We ran r2SCAN on tetragonal Ag6MnSe4 (I-42m) and found that its atomic volume is 21.1 Å3/atom.
We ran r2SCAN+rVV10 on C26H24CuN6O6 (P-1) and found that its atomic volume is 9.5 Å3/atom.
We ran r2SCAN on tetragonal ordered ScSb0.8As0.2 (I4/mmm) and found that its atomic volume is 24.5 Å3/atom.
We ran r2SCAN+rVV10 on monoclinic CdGa2Cl8 (C2/m) and found that its atomic volume is 26.6 Å3/atom.
We ran r2SCAN+rVV10 on cubic NbSI (F-43m) and found that its atomic volume is 25.5 Å3/atom.
We ran r2SCAN on orthorhombic CeHf2N4 (Cmcm) and found that its atomic volume is 12.9 Å3/atom.
When trigonal Ca3Zn2Ga (P-3m1) is calculated with r2SCAN, the atomic volume is 24.3 Å3/atom.
We ran r2SCAN+rVV10 on monoclinic K2Hg3Ta2S8 (C2) and found that its atomic volume is 26.7 Å3/atom.
We ran r2SCAN on BaAlBO4 (Cm) and found that its atomic volume is 13.6 Å3/atom.
When YTi2Rh3 (P4/mmm) is calculated with r2SCAN, the atomic volume is 16.5 Å3/atom.
When monoclinic CaY2ScS4 (P2/m) is calculated with r2SCAN, the atomic volume is 20.6 Å3/atom.
We ran r2SCAN on orthorhombic Pt5Al (Cmmm) and found that its atomic volume is 14.9 Å3/atom.
As measured, CaMgSi (Pnma) has a volume of 22.68 Å³/atom (100 K, diffraction). When tetragonal CaMgSi (P4/nmm) is calculated with r2SCAN, the atomic volume is 23.3 Å3/atom.
When tetragonal Y2AgZn4Ga3 (P-4m2) is calculated with r2SCAN, the atomic volume is 18.3 Å3/atom.
When BaAgSe2 (P4/mmm) is calculated with r2SCAN+rVV10, the atomic volume is 28.9 Å3/atom.
We ran r2SCAN+rVV10 on rhombohedral Rb3Sc3TiSe8 (R-3m) and found that its atomic volume is 27.9 Å3/atom.
We ran r2SCAN on monoclinic SrCuAs2O7 (P2_1/c) and found that its atomic volume is 13.6 Å3/atom.
When rhombohedral SrMg2Cu2Ge2 (R-3m) is calculated with r2SCAN, the atomic volume is 19.6 Å3/atom.
We ran r2SCAN on orthorhombic CaScNi2Ga (Imm2) and found that its atomic volume is 17.3 Å3/atom.
Experimentally, MgCu2 (Fd-3m) has a volume of 14.42 Å³/atom (diffraction). We ran r2SCAN on MgCu2 (Fd-3m) and found that its atomic volume is 14.0 Å3/atom.
When CuCoMnO4 (P4122) is calculated with r2SCAN+U, the atomic volume is 9.7 Å3/atom.
We ran r2SCAN+rVV10 on monoclinic Sm2NBr2Cl (C2/m) and found that its atomic volume is 24.8 Å3/atom.
We ran r2SCAN on tetragonal ordered SrPd2Ge0.5Si1.5 (P-4m2) and found that its atomic volume is 18.8 Å3/atom.
When PrAuPb (P63/mmc) is calculated with r2SCAN, the atomic volume is 26.9 Å3/atom.